C5H10N2O2 (P21/c): theory against experiment

Volume. Calculations give 8.52 Å³/atom with r²SCAN+rVV10. Measurements give 9.00 Å³/atom (296 K, diffraction).